First-principles data

Task: estimate the M08-HX result for In2CaTe4 (I4/m).
Answer: calculated E_gap 3.85 eV

Task: estimate the HSEsol result for PtNb2S4Se2 (P3m1).
Answer: calculated E_gap 0.00 eV

Task: estimate the r²SCAN result for ordered In0.5Al0.5P0.25As0.75 (P-4m2) ((110) biaxial strain, ε∥ = +2%, ε⊥ = 0).
Answer: calculated E_gap 1.07 eV

Task: estimate the GGA-PBEsol result for Ga4In3P4As3 (R3m) (remark: doubtful: the gap is so narrow that the bands may be crossed or inverted).
Answer: calculated E_gap 0.09 eV

Q: What does optB88-vdW give for In3MgBa2 (Cm) (under 1 GPa pressure)?
A: The calculated E_gap is 0.00 eV.

Q: What does GW (G0W0 from r²SCAN) give for Sr2NH (P-3m1) (same cell size and shape as Ba2NH)?
A: The calculated E_gap is 2.47 eV.

Task: estimate the r²SCAN result for hcp Fe (P63/mmc).
Answer: calculated E_gap 0.00 eV
As measured, Fe (phase not stated) has a band gap of 0 eV (a metal, no gap).

Task: estimate the rVV10 result for Pt5S3Se5Te2 (P3m1) (-3% biaxial strain in the (0001) plane, other dimensions held).
Answer: calculated E_gap 0.00 eV

Task: estimate the WC result for ordered Ba0.5Sr0.5FeS3 (Fm-3m).
Answer: calculated E_gap 0.00 eV

Q: What does HSE give for LiO (P42/mnm)?
A: The calculated E_gap is 5.53 eV.
In experiments on LiO (P63/mmc), the optical gap is 3.0 eV (powder, 295 K, UV/Vis diffuse reflectance).

Task: estimate the HSE result for CoRuPd4Al6 (I4/mmm).
Answer: calculated E_gap 0.00 eV

Q: What does HISS give for SrPtO3 (Imma) (+1% biaxial strain in the (100) plane)?
A: The calculated E_gap is 2.22 eV.

Task: estimate the mTASK result for AlRhTiMg (F-43m).
Answer: calculated E_gap 1.12 eV

Q: What does WC give for ordered Ga1.5In0.5S3 (R3)?
A: The calculated E_gap is 0.37 eV.

Q: What does HSE give for ordered Ga0.5In0.5Se (R3m)?
A: The calculated E_gap is 0.28 eV.

Task: estimate the vdW-DF3-opt2 result for ε-TaN (P-62m) (under 8 GPa pressure).
Answer: calculated E_gap 0.00 eV
As measured, TaN (ε, hexagonal, P-62m) at ambient pressure has a band gap of 0 eV (a metal, no gap).

Task: estimate the PBE0 result for SnCd2Cs2Te4 (C2/m).
Answer: calculated E_gap 2.12 eV

Task: estimate the DD-PBE0+SOC result for In2Ba2O5 (Ima2) ((001) plane strained biaxially by +1%).
Answer: calculated E_gap 2.74 eV
In experiments on In2Ba2O5 (Ima2), the optical gap is 2.94 eV (at an unstated temperature, by diffuse reflectance spectroscopy, on a polycrystal).

Task: estimate the HSE result for ordered SrSe0.5Te0.5 (P4/mmm).
Answer: calculated E_gap 2.70 eV

Q: What does LAK give for CsLiMnTe2 (I-4m2) (+1.6% biaxial strain in the (001) plane, other dimensions held) (remark: not the ground state)?
A: The calculated E_gap is 1.64 eV.

Q: What does HSE give for Mg3ZnS3Se (P3m1)?
A: The calculated E_gap is 3.35 eV.

Task: estimate the PBEsol+DMFT result for Ni2ZrGe2 (I4/mmm).
Answer: calculated E_gap 0.00 eV

Task: estimate the DD-RSH-CAM result for Ruddlesden-Popper Ba2SnO4 (I4/mmm) (+1.6% biaxial strain in the (001) plane).
Answer: calculated E_gap 5.58 eV

Q: What does HSE give for CdCs2Br (Cmcm)?
A: The calculated E_gap is 0.00 eV.